| Compound | Symmetry | Case | Theory | Remark | Result | measured |
|---|---|---|---|---|---|---|
| wurtzite ZnTe | P63mc | +1% uniaxial strain along [11-20] | PET-OMAD-S+D3(BJ) (machine-learned potential) | - | average volume per atom 27.1 Å^3/atom | unstrained ZnTe (P63mc): volume 27.59 Å³/atom (diffraction) |
| BSc3N4 | Imm2 | - | revTPSS | - | hole effective mass (harmonic mean over directions) 0.716 mₑ | - |
| BaSr2S3 | C2/c | - | GGA-PBEsol | - | average volume per atom 28.4 Å^3/atom | - |
| Sc2MnFeIr2Al2 | P-4m2 | - | PBEsol+DMFT | - | largest long-lived d-shell local moment in the paramagnetic state 3.088 μ_B; instantaneous d-shell moment (maximum over sites) 3.317 μ_B | - |
| Mg2HfPb | P4/mmm | +6.75% shear strain between [100] and [001] | LDA | - | density of states within about 0.2 eV of the Fermi energy 0.449 states/eV per atom; average Fermi velocity 5.789 10⁵ m/s; strain energy 15.61 meV/atom; shear stress τ 3.607 GPa | - |
| SrLaGaO4 | I4mm | on the lattice of SrLaAlO4 | r²SCAN | - | ε(0) 20.7 | unstrained SrLaGaO4 (I4/mmm): static permittivity 22 (300 K, at 10 GHz) |
| ZnRhTe | F-43m | - | vdW-DF2 | - | average volume per atom 22.2 Å^3/atom | - |
| C12H4F4Cl2O2 | P-1 | - | r2SCAN+D4 | doubtful: it includes the strain energy of another functional's geometry | E_form -0.45 eV atom⁻¹ | - |
| MoW6 | C2/m | - | GFN1-xTB (tight binding) | - | average volume per atom 17.3 Å^3/atom | - |
| SrGe2Te3 | Immm | - | PET-OMat-S (machine-learned potential) | - | average volume per atom 31.3 Å^3/atom | - |
| LaCeCu2Sn2 | P-6m2 | - | MACE-MPA-0 (machine-learned potential) | - | average volume per atom 24.4 Å^3/atom | - |
| Ru3IrGa4 | R-3m | - | optB86b-vdW | - | density of states within about 0.2 eV of the Fermi energy 0.709 states/eV per atom | - |
| ordered LaAu2ZnAl0.5Ga0.5 | C222 | +3.6% shear strain between [100] and [010] | HSE | - | strain energy 2.721 meV/atom; shear stress τ 1.117 GPa | - |
| Fe5Mn3 | I4/mmm | - | r²SCAN | - | ρ 7.829 g/cm^3; nearest-neighbor distance averaged over all atoms 2.461 Å; unit cell dimension a 4.014 Å; lattice parameter c 11.69 Å; average distance from the Mn site to its 8 nearest neighbors 2.473 Å | - |
| SiSb2Te4 | R3m | R3m order with 30% unlike pairs | rev-vdW-DF2 | - | E_form -0.03 eV atom⁻¹ | - |
| Fr2NiF6 | Fm-3m | - | r²SCAN | - | median photon energy of the optical transitions 10.75 eV | - |